DFT results

[optB88-vdW] NbS4Sn [P2/m, no. 10], -2.25% [010] uniaxial strain, lateral dimensions fixed: electronic DOS in a window of about ±0.2 eV centered on the Fermi energy = 0.408 states/eV per atom
[DFT-PBE] InSb [P4/mmm], started as P4/mmm: electronic DOS in a window of about ±0.2 eV centered on the Fermi energy = 0.543 states/eV per atom, Fermi-surface average of vF = 9.496 10⁵ m/s
[DFT-PBE] GeGa2Te4, sheet: electronic DOS in a window of about ±0.2 eV centered on the Fermi energy = 0.196 states/eV per atom
[DFT-PBE] Ge3Pd3PtSi [Pm, no. 6]: electronic DOS in a window of about ±0.2 eV centered on the Fermi energy = 0.292 states/eV per atom
[WC] FeMn2Ni [P4/mmm, no. 123]: electronic DOS in a window of about ±0.2 eV centered on the Fermi energy = 0.994 states/eV per atom, spin polarization around the Fermi energy = 35.17 %, highest spin magnetic moment among all atomic sites = 3.369 μB
[DFT-PBE] C2NbTa [P-6m2, no. 187]: electronic DOS in a window of about ±0.2 eV centered on the Fermi energy = 0.433 states/eV per atom, Fermi-surface average of vF = 6.179 10⁵ m/s
[DFT-PBEsol] Ge2NbSi2Ti3 [Pmm2, no. 25], (001) plane strained biaxially by -0.8%: electronic DOS in a window of about ±0.2 eV centered on the Fermi energy = 0.532 states/eV per atom, energy relative to the unstrained structure = 2.041 meV atom⁻¹, mean biaxial stress (tension positive) = -2.328 GPa
[DFT-PBEsol] BaCs [C2/m, no. 12], under uniaxial strain of -1% in the [010] direction: electronic DOS in a window of about ±0.2 eV centered on the Fermi energy = 1.456 states/eV per atom, energy relative to the unstrained structure = 0.131 meV atom⁻¹, tension-positive uniaxial stress = -0.041 GPa
[DFT-PBEsol] GdPd [Cmcm], -1% uniaxial strain along [010]: electronic DOS in a window of about ±0.2 eV centered on the Fermi energy = 0.750 states/eV per atom, Fermi-surface average of vF = 4.330 10⁵ m/s, spin polarization around the Fermi energy = -12.36 %, highest spin magnetic moment among all atomic sites = 6.837 μB, energy relative to the unstrained structure = 0.544 meV atom⁻¹, tension-positive uniaxial stress = -0.737 GPa
[DFT (LDA)] Pt3SbSnZn3 [Pmm2, no. 25], (100) biaxial strain, ε∥ = +1.5%, ε⊥ = 0: electronic DOS in a window of about ±0.2 eV centered on the Fermi energy = 0.307 states/eV per atom
[WC] Cu4Ni [C2/m, no. 12], (001) biaxial strain, ε∥ = +3%, ε⊥ = 0: electronic DOS in a window of about ±0.2 eV centered on the Fermi energy = 0.477 states/eV per atom, energy relative to the unstrained structure = 24.12 meV atom⁻¹, mean biaxial stress (tension positive) = 10.70 GPa
[DFT-PBE] CoFe6 [C2/m, no. 12] (remark: doubtful): electronic DOS in a window of about ±0.2 eV centered on the Fermi energy = 0.752 states/eV per atom
[DFT (LDA)] delta′-Al3Li [Pm-3m, no. 221], +1.5% [111] uniaxial strain, lateral dimensions fixed: electronic DOS in a window of about ±0.2 eV centered on the Fermi energy = 0.311 states/eV per atom, Fermi-surface average of vF = 11.99 10⁵ m/s, energy relative to the unstrained structure = 1.241 meV atom⁻¹, tension-positive uniaxial stress = 1.753 GPa
[DFT-PBEsol] CuGaO2 [R-3m, no. 166], at the lattice parameters of CuInO2: electronic DOS in a window of about ±0.2 eV centered on the Fermi energy = 0.276 states/eV per atom, Fermi-surface average of vF = 1.200 10⁵ m/s, elastic tensor component C11 = 50.00 GPa, elastic tensor component C12 = 41.72 GPa, elastic tensor component C13 = 26.53 GPa, elastic tensor component C33 = 250.1 GPa
[DFT-PBE] WSiC2 [P3m1], +1.2% biaxial strain in the (10-10) plane: electronic DOS in a window of about ±0.2 eV centered on the Fermi energy = 0.351 states/eV per atom, energy relative to the unstrained structure = 4.922 meV atom⁻¹, mean biaxial stress (tension positive) = 5.696 GPa
[r2SCAN+rVV10] H4Pb [Cmcm, no. 63], at the lattice parameters of SnH4: electronic DOS in a window of about ±0.2 eV centered on the Fermi energy = 0.142 states/eV per atom
[r2SCAN+rVV10] NbS2, 2D slab: electronic DOS in a window of about ±0.2 eV centered on the Fermi energy = 0.877 states/eV per atom, average in-plane Young's modulus Y2D = 92.46 N/m
[DFT (LDA)] PSe3Y4 [Pm-3m, no. 221] (remark: doubtful): electronic DOS in a window of about ±0.2 eV centered on the Fermi energy = 0.454 states/eV per atom
[DFT-PBEsol] Co2NbRu [P4/mmm, no. 123]: electronic DOS in a window of about ±0.2 eV centered on the Fermi energy = 1.024 states/eV per atom, Fermi-surface average of vF = 3.300 10⁵ m/s, intraband plasma frequency ωp (isotropic average) = 5.418 eV, Drude ħω_p (ab-plane component) = 5.183 eV, intraband plasma energy for polarisation parallel to the c axis = 5.858 eV, direction-averaged ρλ = 6.378 10⁻¹⁶ Ω m²
[WC] NiPtSi2 [P4mm, no. 99]: electronic DOS in a window of about ±0.2 eV centered on the Fermi energy = 0.249 states/eV per atom, Fermi-surface average of vF = 5.772 10⁵ m/s
[rev-vdW-DF2] HfS4Sn [Cmmm, no. 65], +1.5% [100] uniaxial strain, lateral dimensions fixed: electronic DOS in a window of about ±0.2 eV centered on the Fermi energy = 0.075 states/eV per atom
[DFT-PBEsol] CuNd2O4 [I4/mmm, no. 139], under uniaxial strain of +1.5% in the [100] direction: electronic DOS in a window of about ±0.2 eV centered on the Fermi energy = 1.633 states/eV per atom, spin polarization around the Fermi energy = 95.38 %, highest spin magnetic moment among all atomic sites = 2.721 μB, energy relative to the unstrained structure = 1.618 meV atom⁻¹, tension-positive uniaxial stress = 2.848 GPa [lab value: unstrained CuNd2O4 (I4/mmm): ordered moment = 1.3 μB (for Nd, 0.4 K, neutron diffraction)]
[DFT-PBE] GeIrPtSi [Pm, no. 6], (001) plane strained biaxially by +2.4%: electronic DOS in a window of about ±0.2 eV centered on the Fermi energy = 0.170 states/eV per atom, energy relative to the unstrained structure = 15.95 meV atom⁻¹, mean biaxial stress (tension positive) = 6.580 GPa
[r2SCAN+rVV10] CeLaOs4 [F-43m, no. 216] (remark: doubtful): electronic DOS in a window of about ±0.2 eV centered on the Fermi energy = 0.713 states/eV per atom
[PW91+SOC] CMg2Na2Se [Pmm2, no. 25]: electronic DOS in a window of about ±0.2 eV centered on the Fermi energy = 0.065 states/eV per atom
[DFT-PBE] CeAu4Si2 [Cmmm], +3% biaxial strain in the (100) plane (remark: doubtful): electronic DOS in a window of about ±0.2 eV centered on the Fermi energy = 1.295 states/eV per atom, spin polarization around the Fermi energy = 69.13 %, energy relative to the unstrained structure = 17.09 meV atom⁻¹
[r2SCAN+D3(BJ)] LaNdTe6, 2D slab (remark: doubtful): electronic DOS in a window of about ±0.2 eV centered on the Fermi energy = 0.222 states/eV per atom, spin polarization around the Fermi energy = 16.03 %
[SCAN] CLi6Te [P-6m2, no. 187]: electronic DOS in a window of about ±0.2 eV centered on the Fermi energy = 0.082 states/eV per atom
[DFT (LDA)] InN4V3 [Pm-3m, no. 221] (remark: not the ground state): electronic DOS in a window of about ±0.2 eV centered on the Fermi energy = 0.945 states/eV per atom, highest spin magnetic moment among all atomic sites = 0.006 μB
[DFT-PBEsol] Si2TaV [Pmm2, no. 25]: electronic DOS in a window of about ±0.2 eV centered on the Fermi energy = 0.511 states/eV per atom, Fermi-surface average of vF = 4.323 10⁵ m/s
[DFT-PBEsol] CNNbTa [Pmm2, no. 25], +2% [010] uniaxial strain, lateral dimensions fixed: electronic DOS in a window of about ±0.2 eV centered on the Fermi energy = 0.551 states/eV per atom
[DFT-PBE] CHfNTi [R3m, no. 160], under uniaxial strain of +2.4% in the [1-100] direction: electronic DOS in a window of about ±0.2 eV centered on the Fermi energy = 0.313 states/eV per atom, Fermi-surface average of vF = 6.270 10⁵ m/s, energy relative to the unstrained structure = 8.459 meV atom⁻¹, tension-positive uniaxial stress = 9.940 GPa